DFT results

Crystal  Space group  Case  Theory  Remark  Result  expt.
Li2SnF6  P321, no. 150  under biaxial strain of -1% in the (10-10) plane  GW (G0W0 from PBEsol)  doubtful: the cell may not be fully relaxed  theoretical bandgap 9.6 eV  -
LiO4Cl  P42/nmc, no. 137  -  r2SCAN+D4  doubtful: it includes the strain energy of another functional's geometry  formation energy per atom -0.6 eV/atom  LiO4Cl (Pnma): formation enthalpy = -381 kJ/mol (298.15 K, evaluated thermochemical table)